First-principles data

cubic titanium orthosilicate (space group F-43m); PBE; shear modulus (Hill average) 25.80 GPa; Young's modulus (Hill average) 71.83 GPa; elastic constant C11 133.7 GPa; elastic constant C12 99.78 GPa; elastic constant C44 34.16 GPa
hexagonal YCd2InO5 (space group P6_3/mmc); SevenNet-0 (machine-learned potential); shear modulus (Hill average) 32.38 GPa; Young's modulus (Hill average) 88.92 GPa; elastic constant C11 170.0 GPa; elastic constant C12 105.1 GPa; elastic constant C13 85.63 GPa; elastic constant C33 160.7 GPa
rhombohedral scandium aluminate (space group R3c); PET-OMat-S (machine-learned potential); shear modulus (Hill average) 97.30 GPa; Young's modulus (Hill average) 246.9 GPa; elastic constant C11 359.4 GPa; elastic constant C12 163.8 GPa; elastic constant C13 91.58 GPa; elastic constant C33 244.8 GPa; vs experiment: ScAlO3 (perovskite, Pnma): shear modulus 140 GPa (isotropic aggregate)
orthorhombic KLiTa2S6 (space group Cmmm); MACE-MPA-0 (machine-learned potential); shear modulus (Hill average) 36.26 GPa; Young's modulus (Hill average) 91.67 GPa; Poisson's ratio (Hill average) 0.264; longitudinal speed of sound in a polycrystal 4.971 km/s; transverse speed of sound in a polycrystal 2.815 km/s; elastic Debye temperature 333.7 K
tetragonal Ag2InSb (space group P4/mmm); PET-OMat-S (machine-learned potential); shear modulus (Hill average) 6.84 GPa; Young's modulus (Hill average) 19.75 GPa; elastic constant C11 67.65 GPa; elastic constant C12 51.05 GPa; elastic constant C13 51.89 GPa; elastic constant C33 82.86 GPa
hexagonal SrCaO2 (space group P-6m2); rigid-ion Morse (force field); shear modulus (Hill average) 46.11 GPa; Young's modulus (Hill average) 118.3 GPa; elastic constant C11 139.2 GPa; elastic constant C12 65.75 GPa; elastic constant C13 46.23 GPa; elastic constant C33 231.9 GPa
tetragonal Co2PtPd (space group P4mm); EAM (force field); shear modulus (Hill average) 65.57 GPa; Young's modulus (Hill average) 178.1 GPa; elastic constant C11 315.9 GPa; elastic constant C12 135.4 GPa; elastic constant C13 185.3 GPa; elastic constant C33 239.1 GPa
Lu2GaInO6 (space group P-6m2); MACE-MPA-0+D3(BJ) (machine-learned potential); shear modulus (Hill average) 66.18 GPa; Young's modulus (Hill average) 174.9 GPa; elastic constant C11 250.3 GPa; elastic constant C12 134.9 GPa; elastic constant C13 123.2 GPa; elastic constant C33 214.2 GPa
PbGe2Si7 (space group R3m); PET-OMat-S (machine-learned potential); shear modulus (Hill average) 38.84 GPa; Young's modulus (Hill average) 97.99 GPa; elastic constant C11 128.8 GPa; elastic constant C12 37.38 GPa; elastic constant C13 36.41 GPa; elastic constant C33 139.0 GPa
cubic copper (space group Fm-3m); GFN1-xTB (tight binding); shear modulus (Hill average) 17.19 GPa; Young's modulus (Hill average) 47.78 GPa; elastic constant C11 86.68 GPa; elastic constant C12 65.09 GPa; elastic constant C44 23.47 GPa; vs experiment: shear modulus 46 GPa (fcc), Young's modulus 129.8 GPa (298 K, OFHC grade), C11 176.2 GPa (0 K, adiabatic), C12 121.4 GPa (fcc), C44 75 GPa (single crystal, 300 K)
trigonal CSi3 (space group P3m1); GFN1-xTB (tight binding); shear modulus (Hill average) 63.36 GPa; Young's modulus (Hill average) 160.7 GPa; elastic constant C11 192.6 GPa; elastic constant C12 61.09 GPa; elastic constant C13 66.67 GPa; elastic constant C33 282.1 GPa
trigonal Cd3Hg3SSe5 (space group P3m1); SevenNet-l3i5+D3(BJ) (machine-learned potential); shear modulus (Hill average) 11.08 GPa; Young's modulus (Hill average) 30.97 GPa; elastic constant C11 65.61 GPa; elastic constant C12 45.87 GPa; elastic constant C13 38.41 GPa; elastic constant C33 75.31 GPa
SnHgSe2 (space group Cm); PET-OMat-S+D3(BJ) (machine-learned potential); shear modulus (Hill average) 12.20 GPa; Young's modulus (Hill average) 31.56 GPa; Poisson's ratio (Hill average) 0.293
trigonal NiPd (space group P-3m1); EAM (force field); shear modulus (Hill average) 48.01 GPa; Young's modulus (Hill average) 130.1 GPa; elastic constant C11 230.2 GPa; elastic constant C12 133.9 GPa; elastic constant C13 95.85 GPa; elastic constant C33 234.5 GPa
CuPt-ordered GaAlAs2; PBE; shear modulus (Hill average) 40.14 GPa; Young's modulus (Hill average) 99.63 GPa; Poisson's ratio (Hill average) 0.241; Vickers hardness (empirical estimate) 6.062 GPa; longitudinal speed of sound in a polycrystal 5.215 km/s
monoclinic Pb6MgZnSe8 (space group P2/m); GFN1-xTB (tight binding); shear modulus (Hill average) 25.99 GPa; Young's modulus (Hill average) 70.09 GPa
rhombohedral InAlO3 (space group R3c); MACE-MPA-0 (machine-learned potential); shear modulus (Hill average) 91.25 GPa; Young's modulus (Hill average) 231.6 GPa; elastic constant C11 344.3 GPa; elastic constant C12 148.2 GPa; elastic constant C13 84.70 GPa; elastic constant C33 231.4 GPa
monoclinic Pt3NiTi2Si2 (space group Pm); SevenNet-l3i5 (machine-learned potential); shear modulus (Hill average) 32.53 GPa; Young's modulus (Hill average) 90.72 GPa
monoclinic Cd4S2SeTe (space group Cm); Stillinger-Weber (force field); shear modulus (Hill average) 31.14 GPa; Young's modulus (Hill average) 78.29 GPa
cubic potassium oxide (space group Fm-3m); PBEsol; shear modulus (Hill average) 14.17 GPa; Young's modulus (Hill average) 36.92 GPa; elastic constant C11 67.43 GPa; elastic constant C12 13.01 GPa; elastic constant C44 8.86 GPa
MgGeN2 (space group P3m1); PBE; shear modulus (Hill average) 70.13 GPa; Young's modulus (Hill average) 177.8 GPa; elastic constant C11 234.3 GPa; elastic constant C12 88.34 GPa; elastic constant C13 59.20 GPa; elastic constant C33 268.1 GPa
BaCa3 (space group Fm-3m); r2SCAN; shear modulus (Hill average) 7.28 GPa; Young's modulus (Hill average) 18.48 GPa; elastic constant C11 17.88 GPa; elastic constant C12 11.00 GPa; elastic constant C44 11.97 GPa; Poisson's ratio (Hill average) 0.268
rutile-type nickel fluoride; CHGNet 0.3.0 (machine-learned potential) (remark: not the ground state); shear modulus (Hill average) 21.86 GPa; Young's modulus (Hill average) 59.65 GPa; elastic constant C11 85.73 GPa; elastic constant C12 70.33 GPa; elastic constant C13 58.12 GPa; elastic constant C33 117.1 GPa; vs experiment: shear modulus 45.9 GPa, C11 145 GPa (300 K, ultrasonic pulse superposition), C12 110.4 GPa (300 K, ultrasonic pulse superposition), C13 90.9 GPa (300 K, ultrasonic pulse superposition), C33 220.8 GPa (300 K, ultrasonic pulse superposition)
tetragonal Fe4Co3Pd (space group P4/mmm); PET-OMat-S (machine-learned potential); shear modulus (Hill average) 58.02 GPa; Young's modulus (Hill average) 156.5 GPa; elastic constant C11 260.8 GPa; elastic constant C12 87.08 GPa; elastic constant C13 162.5 GPa; elastic constant C33 212.5 GPa